Computed values

Q: What does PBE+D3(BJ) give for t-Te?
A: The average volume per atom is 32 Å^3/atom.
Experiment gives it a volume of 33.77 Å³/atom (diffraction).

Task: estimate the GGA-PBE result for ordered Ba0.8Sr0.2ZrO3 (Cmmm) (+1.5% biaxial strain parallel to (001)).
Answer: average volume per atom 15 Å^3/atom

Task: estimate the DFT-LDA result for WZrC2 (R-3m).
Answer: average volume per atom 11 Å^3/atom

Q: What does EAM (force field) give for Fe3CoPt3Ni5 (Pmm2) (+2% biaxial strain parallel to (001))?
A: The average volume per atom is 12 Å^3/atom.

Q: What does GGA-PBEsol give for ZrGeO4 (I-4m2)?
A: The average volume per atom is 12 Å^3/atom.
When ZrGeO4 (I41/a) is measured, the volume is 10.41 Å³/atom (diffraction).

Task: estimate the r²SCAN result for SnP3 (R-3m) (under 2 GPa pressure).
Answer: average volume per atom 20 Å^3/atom
Measurements on SnP3 (R-3m) at ambient pressure find a volume of 20.65 Å³/atom (diffraction).

Task: estimate the RPBE result for fluorite-type NiSi2 (uniaxial [001] strain of -4.5%).
Answer: average volume per atom 14 Å^3/atom
Experiment gives unstrained NiSi2 (Fm-3m) a volume of 13.17 Å³/atom (diffraction).

Q: What does PET-OMAD-S (machine-learned potential) give for AgLiTa2S6 (Cmmm)?
A: The average volume per atom is 20 Å^3/atom.

Task: estimate the CHGNet 0.3.0 (machine-learned potential) result for FeCo2Pt (P2/m).
Answer: average volume per atom 12 Å^3/atom

Q: What does DFT-LDA give for rock-salt CsH?
A: The average volume per atom is 28 Å^3/atom.
In the lab, it shows a volume of 32.40 Å³/atom (diffraction).

Task: estimate the MACE-MPA-0 (machine-learned potential) result for DyTlSeTe (R3m).
Answer: average volume per atom 33 Å^3/atom

Q: What does SevenNet-0 (machine-learned potential) give for tetragonal zircon BiVO4 (uniaxial [110] strain of +1.2%)?
A: The average volume per atom is 15 Å^3/atom.
When unstrained BiVO4 (I41/amd) is measured, the volume is 14.63 Å³/atom (diffraction).